Calculated properties

Ho3ScO6 (R-3)
functional: DFT (r2SCAN)
ΔH$_f$: -3.92 eV/atom

FeSeO$_4$ (iron(II) selenate) (Cmcm)
functional: r2SCAN+U
density ρ: 4.36 g cm⁻³

MgGeAs$_2$ (magnesium germanium arsenide) (I-42d), temperature: 100
functional: hybrid DFT (HSE06)
lattice thermal conductivity along the most conductive direction at 100 K from the Boltzmann transport equation with HSE06: 69.54 W/m-K
Tr(κ$_L$)/3 of the isotope-pure crystal at 100 K from the phonon Boltzmann equation with HSE06: 69.66 W/m-K
τ$_{4ph}$⁻¹/τ$_{tot}$⁻¹ for heat-carrying phonons at T = 100 K (HSE06, Boltzmann equation): 2.2 %
mean free path above which phonons carry half of the heat at 100 K (Boltzmann transport, HSE06): 942.0 nm
lattice thermal conductivity along the a axis at 100 K from the Boltzmann transport equation with HSE06: 60.98 W/m-K
κ$_{lat}$ along the b axis at 100 K from the phonon Boltzmann equation in HSE06: 60.98 W/m-K

Mn$_5$Co$_6$Ga (P-3m1)
functional: DFT (r2SCAN)
ΔH$_f$: -0.15 eV/atom

scheelite-type yttrium arsenate (I4$_1$/a)
functional: r2SCAN, under hydrostatic pressure
B (hydrostatic compression): 158 GPa

La4Os6O19 (I23)
functional: DFT (r2SCAN)
bulk modulus K: 144 GPa

Sr2SiS4 (P21), temperature: 300
functional: DFT (r2SCAN)
phonon thermal conductivity κ$_{ph}$ in the direction where it is highest, from the Boltzmann equation with r2SCAN at 300 K: 0.97 W/m-K
isotopically pure average lattice thermal conductivity at 300 K (r2SCAN, BTE): 0.87 W/m-K
four-phonon scattering fraction for heat-carrying modes at 300 K from the Boltzmann transport equation with r2SCAN: 16.0 %
phonon mean free path at 50% cumulative lattice thermal conductivity at 300 K (BTE, r2SCAN): 15.2 nm
r2SCAN-BTE κ$_l$ ∥ a at 300 K: 0.81 W/m-K
lattice contribution to the thermal conductivity along b at 300 K (Boltzmann transport, r2SCAN meta-GGA): 0.88 W/m-K

LiAlSnSe4 (I-4), (121) surface
functional: r2SCAN+rVV10
E$_{surf}$: 0.65 J/m²

Dy (dysprosium) (P6$_3$/mmc), (10-12) surface
functional: r2SCAN+rVV10
E$_{surf}$: 1.26 J/m²

Ti$_4$V$_3$ (P2$_1$/m), (11-2) surface
functional: DFT (r2SCAN)
workfunction: 3.86 eV

Ni2Ga (P63/mmc), (21-31) surface, no spin
functional: DFT (r2SCAN)
E$_{surf}$: 1.98 J/m²

calcite-type indium orthoborate
functional: an independent-particle absorption spectrum (r2SCAN+rVV10, shifted to HSE06's gap)
computed energy of the absorption threshold above the fundamental gap: 0.52 eV
birefringence at 589 nm: 0.084
n(589 nm): 1.81
experiment: refractive index = 1.8488 (in the basal plane, minimum-deviation prism)

HgPb$_4$ (I4/m)
functional: DFT (r2SCAN)
bulk modulus K: 42 GPa

LiSrSb (Pnma)
functional: derived from AMSET without the carriers' screening of phonons (r2SCAN's bands fitted to HSE06's, with spin-orbit coupling), and from the phonons' Boltzmann equation (r2SCAN)
p-type zT_max at 900 K with κ$_{lat}$ extrapolated from 300 K: 0.49

Ni2GeO4 (Fd-3m), temperature: 300, grain: 50, mass of: O, mass: 4.0
functional: Boltzmann equation in r2SCAN+U, with O's mass set to 4
remark: without scattering by spins
directionally averaged κ$_L$ at 300 K from the r2SCAN+U phonon BTE with one element's mass altered: 65.96 W/m-K
largest principal value of the r2SCAN+U BTE lattice thermal conductivity tensor at 300 K after mass substitution on one element: 65.96 W/m-K
minimum over directions of the lattice thermal conductivity κ$_l$ at 300 K from r2SCAN+U Boltzmann transport with mass substitution on one element: 65.96 W/m-K
lattice thermal conductivity anisotropy ratio κ$_{max}$/κ$_{min}$ at 300 K (BTE, r2SCAN+U, one element's mass changed): 1.00
average κ$_L$ without isotope scattering at 300 K (r2SCAN+U BTE, one element's mass changed): 80.08 W/m-K
κ$_{lat}$(300 K) along the a axis from the BTE with r2SCAN+U force constants and mass substitution on one element: 65.96 W/m-K

calcite-type aluminum orthoborate (R-3c)
functional: hybrid DFT (HSE06)
computed min. direct gap: 8.07 eV

Mg$_4$Mo$_2$O$_9$ (P-3c1)
functional: HSEsol
net magnetization: 0.00 μB per atom

Y$_6$Se$_2$S (P2$_1$/c)
functional: DFT (r2SCAN)
bulk modulus K: 63 GPa

Ag2CdSiS4 (Pmn21)
functional: r2SCAN+rVV10
density ρ: 4.60 g cm⁻³
energy relative to competing phases: -7 meV/atom
cohesive energy E$_c$: 3.66 eV/atom

Th$_3$C$_2$Br (P6$_3$/mmc)
functional: DFT (r2SCAN)
density ρ: 9.92 g cm⁻³
energy relative to competing phases: 4 meV/atom
cohesive energy E$_c$: 6.53 eV/atom
density of states at the Fermi energy: 0.63 per eV per atom

Co$_5$Si$_2$B (I4/mcm), (112) surface
functional: DFT (r2SCAN)
workfunction: 4.67 eV

Mn$_7$PdN$_2$ (P4/mmm)
functional: DFT (r2SCAN)
remark: the magnetic order is undecided
maximum local magnetic moment: 4.26 μB
magnetic polarization J: 0.93 T
abs((N_↑ − N_↓)/(N_↑ + N_↓)) at E$_F$: 40 %
E(lowest non-FM order) − E(FM): -147 meV per magnetic atom

AlNb$_3$N$_4$ (Pm-3m)
functional: DFT (r2SCAN)
ΔH$_f$: -0.95 eV/atom

Mn$_3$Fe (Immm), (001) surface
functional: r2SCAN+rVV10
E$_{surf}$: 2.48 J/m²

NaTc$_3$As$_2$ (P6/mmm)
functional: DFT (r2SCAN)
v$_F$ (rms): 3.21 10⁵ m/s
plasma energy along the a direction: 2.62 eV
plasma energy along the b direction: 2.62 eV
plasma energy along the c direction: 3.85 eV

NaBiO$_3$ (sodium bismuthate(V)) (Pnma)
functional: G0W0@r2SCAN (with r2SCAN's spin-orbit coupling added)
computed spin-orbit-corrected G0W0 minimum direct gap: 1.57 eV
computed minimum direct gap minus fundamental gap from G0W0 with spin-orbit coupling: 0.00 eV

ordered Hg$_{0.5}$Cd$_{0.5}$S (Pna2$_1$)
functional: AMSET without the carriers' screening of phonons (r2SCAN's bands fitted to HSE06's, with spin-orbit coupling)
μ$_p$ at 600 K from AMSET: 5 cm2/V·s
p-type PF_max (AMSET, 600 K): 9.8 μW/(cm K²)
p-type Seebeck coefficient S (10¹⁹ cm⁻³, 600 K, AMSET): 475 μV K⁻¹
peak p-type ZT at 600 K with an assumed lattice thermal conductivity: 0.42
hole mobility μ$_h$ at 600 K along the second-highest-mobility axis (AMSET): 5 cm2/V·s
polar optical phonon scattering rate of holes in the pure crystal at 600 K: 293.5 per ps

K$_2$HgSiTe$_4$ (I-42m), temperature: 300
functional: Boltzmann equation in the hybrid HSE06
κ$_l$,avg (HSE06, T = 300 K): 0.50 W/m-K
lowest principal lattice thermal conductivity (LTC) at 300 K from an HSE06 phonon BTE calculation: 0.34 W/m-K
κ$_L$,max/κ$_L$,min at 300 K (HSE06, BTE): 2.67
mean frequency-normalised phonon linewidth at 300 K from HSE06 Boltzmann transport: 6.53 %
coherence fraction κ$_C$/κ$_L$ at 300 K (HSE06, BTE): 17.68 %

HfGeTe$_4$ (Cmc2$_1$)
functional: strained cells' stresses (r2SCAN+rVV10)
longitudinal modulus used as AMSET input: 57 GPa

Tm$_2$C$_2$Te (C2/m)
functional: r2SCAN+rVV10
bulk modulus K: 90 GPa

pilsenite (Bi$_4$Te$_3$), (0001) surface
functional: r2SCAN+rVV10
E$_{surf}$: 0.22 J/m²

PtGe$_4$ (Ccce)
functional: DFT (r2SCAN)
density ρ: 9.07 g cm⁻³
energy relative to competing phases: 161 meV/atom
cohesive energy E$_c$: 4.27 eV/atom
density of states at the Fermi energy: 0.16 per eV per atom